spinel Zn2SnO4 (Fd-3m, #227) by DFT (r2SCAN) => volume 11.5 Å³ per atom
Fe3Pd8 (I4/mmm, #139) by DFT (r2SCAN) => volume 14.3 Å³ per atom
V3N2 (R-3c, #167) by r²SCAN+rVV10 => volume 9.7 Å³ per atom
Gd3CuO6 (Ia-3) by r²SCAN+rVV10 => volume 14.1 Å³ per atom
InAlSe3 (P61, #169) by hybrid DFT (HSE06) => volume 27.4 Å³ per atom
Ce4OsGa (C2/c) by r²SCAN+rVV10 => volume 23.5 Å³ per atom
CrWO4 (C2/m) by DFT (r2SCAN) => volume 10.4 Å³ per atom
LiTl7Sn8P8S32 (P1, #1) by HSEsol => volume 24.5 Å³ per atom
Zr2Se (Pnma, #62) by DFT (r2SCAN) => volume 20.2 Å³ per atom [measured: Zr2Se (Pnnm): volume 19.91 Å³/atom (diffraction)]
Sm2Ga2Se (R-3m, #166) by DFT (r2SCAN) => volume 23.5 Å³ per atom
Pb2O3 (P21/c) by hybrid DFT (HSE06) => volume 15.6 Å³ per atom [measured: volume 15.28 Å³/atom (diffraction)]
Au4Ga3Sb3 (P3m1, #156) by DFT (r2SCAN) => volume 22.1 Å³ per atom
(H3O)4RhHfF12 (P-1, #2) by r²SCAN+rVV10 => volume 9.7 Å³ per atom
Ag2GeS3 (Cc, #9) by r²SCAN+rVV10 => volume 21.0 Å³ per atom [measured: Ag2GeS3 (Cmc21): volume 22.06 Å³/atom (diffraction)]
TaSb7F40 (P-1, #2) by rev-vdW-DF2 => volume 14.7 Å³ per atom
Ba3As2P (P-62m, #189) by hybrid DFT (HSE06) => volume 35.1 Å³ per atom
stannite Cu2CdSnTe4 by r²SCAN+rVV10 => volume 29.8 Å³ per atom
MAX-phase Hf2SnN by r²SCANh => volume 16.6 Å³ per atom
Cr5Ge3C (P63/mcm, #193) by r²SCAN+rVV10 => volume 12.8 Å³ per atom
Sr2Cu5Al5 (Amm2, #38) by DFT (r2SCAN) => volume 18.3 Å³ per atom
CuCd2GaSe4 (I-42m, #121) by hybrid DFT (HSE06) => volume 25.5 Å³ per atom
Gd2LuNi9 (R3m, #160) by DFT (r2SCAN) => volume 14.0 Å³ per atom
rocksalt SrO by r²SCAN+rVV10 => volume 17.0 Å³ per atom [measured: volume 14.99 Å³/atom (diffraction)]
Y2Ge (P-62m) by DFT-PBEsol => volume 24.7 Å³ per atom